Simulation summary

| formula | space group | system | functional | volume [Å³ per atom] | measured |
|---|---|---|---|---|---|
| Na4H3I | Pm-3m | - | MS2 | 22.3 | - |
| hexagonal MgB₂ | - | ε_[0001] = +0.8%, uniaxial | DFT-PBE | 9.7 | unstrained MgB2 (P6/mmm): volume = 9.68 Å³/atom (diffraction) |
| antiperovskite Ni₃CdN | - | under biaxial strain of +2% in the (001) plane | SevenNet-l3i5 (machine-learned potential) | 11.6 | unstrained Ni3CdN (Pm-3m): volume = 11.40 Å³/atom (diffraction) |
| intermetallic NiCuGa | P3m1, No. 156 | - | DFT (r2SCAN) | 12.2 | - |
| body-centered cubic Au | - | - | DFT-PBEsol | 17.0 | Au (Fm-3m): volume = 16.96 Å³/atom (diffraction) |
| nickel silicide Ni₃Si | Pm3̄m, No. 221 | - | DFT-PBE | 10.8 | - |
| lead cadmium sulfide Pb₂CdS₃ | P3̄m1, No. 164 | - | PET-OMAD-S (machine-learned potential) | 23.6 | - |
| ScCl3 | Pm-3m | - | DFT-PBEsol | 29.8 | ScCl3 (R-3): volume = 26.11 Å³/atom (293 K, diffraction) |
| sodium yttrium selenide NaYSe₂ | R3̄m, No. 166 | - | DFT-PBEsol | 24.9 | - |
| rock-salt TaC | Fm3̄m, No. 225 | - | DFT-PBEsol | 10.9 | volume = 11.04 Å³/atom (diffraction) |
| sphalerite-type CdTe | - | - | DFT-PBEsol | 34.2 | volume = 34.01 Å³/atom (diffraction) |
| strontium magnesium nitride SrMg₂N₂ | P3̄m1, No. 164 | - | PET-OMat-S (machine-learned potential) | 14.7 | - |
| Cs₂TeI₆ | Fm3̄m, No. 225 | at 1 gigapascals | DFT-PBEsol | 40.7 | - |
| alpha-Ta₂C | - | under biaxial strain of -1.2% in the (0001) plane | DFT-PBEsol | 13.4 | unstrained Ta2C (P-3m1): volume = 13.77 Å³/atom (293 K, diffraction) |
| SrGaGeH | P3m1 | - | PET-OMAD-S+D3(BJ) (machine-learned potential) | 17.6 | - |
| α-GeTe | R3m, No. 160 | - | SCAN | 26.4 | GeTe (Fm-3m): volume = 27.16 Å³/atom (diffraction) |